crystal & symmetry & system & functional & remark & result & expt. \\
\hline
Cd$_2$Zn$_6$S$_7$Se & Cm & ε$_{biax}$ = +0.75% in the (010) plane & Stillinger-Weber (force field) & - & volume 22 A^3/atom & - \\
manganese orthotellurate & R$\bar{3}$ & ε$_{biax}$ = -0.75% in the (11$\bar{2}$0) plane & LDA+U & not the ground state & maximum site-projected spin moment 4.498 Bohr magnetons & - \\
GeSi4 & R-3m & - & MACE-MPA-0 (machine-learned potential) & - & compression modulus 82 GPa & - \\
Mg2CaSn2S5 & I4/mmm & - & SevenNet-0 (machine-learned potential) & - & G$_{Hill}$ 18.03 GPa; Hill Young's modulus E$_H$ 48.88 GPa; stiffness matrix element C11 87.72 GPa; stiffness matrix element C12 47.31 GPa; stiffness matrix element C13 34.81 GPa; stiffness matrix element C33 97.47 GPa & - \\
SiSb & P-6m2 & - & PBE & - & volume 22 A^3/atom & - \\
WSSe & P3m1 & lattice fixed to that of GeSSe & LDA & - & computed VBM–CBM gap 0.0 eV & WSSe (R3m): optical gap = 1.77 eV (film, 1 layer, 295 K, micro-photoluminescence peak) \\
MoH & P4$_2$/mmc & - & PET-OMAD-S (machine-learned potential) & - & lowest ω$_{opt}$(Γ) (< 0 if imaginary) 44.65 cm⁻¹ & - \\
Ag2In2SbF & P4mm & at 10 GPa & PBE & - & D(E) averaged from about 0.2 eV below to about 0.2 eV above E$_F$ 0.238 states/eV per atom & - \\
Hg$_4$S$_3$Te & Cm & - & PET-MAD-S 1.6 (machine-learned potential) & - & lowest ω$_{opt}$(Γ) (< 0 if imaginary) 13.83 cm⁻¹ & - \\
InNa$_3$O$_2$ & Pmmm & - & MACE-MPA-0 (machine-learned potential) & - & θ$_D$^el 338.5 K & - \\
RhPtCo$_3$Al$_{10}$ & Pm & ε$_{biax}$ = +2.25% in the (001) plane & PBEsol & - & volume 16 A^3/atom & - \\
HfTa$_2$C$_3$ & Immm & - & optB88-vdW & - & computed VBM–CBM gap 0.0 eV & - \\
In$_4$PAs$_3$ & Pmm2 & - & LDA & - & formation energy from the elements -0.2 eV/atom & - \\
L10 FeNi & - & - & PBE & - & D(E) averaged from about 0.2 eV below to about 0.2 eV above E$_F$ 0.636 states/eV per atom; Fermi-surface average of v$_F$ 4.658 10⁵ m/s; spin polarization near E$_F$ -45.38 %; maximum site-projected spin moment 2.630 Bohr magnetons; ΔE relative to the CuPt-type structure -70.26 meV per atom & FeNi (alloy, Fm-3m): ordered moment = 2.6 μB (for Fe, neutron diffuse scattering) \\
CuGaBr$_4$ & C2/m & uniaxial strain ε = +1% along [010] & HSE06 & - & computed VBM–CBM gap 1.6 eV & - \\
NaBa2LaTi4O12 & P4/mmm & - & vdW-DF-C09 & doubtful: it includes the strain energy of another functional's geometry & formation energy from the elements -3.5 eV/atom & - \\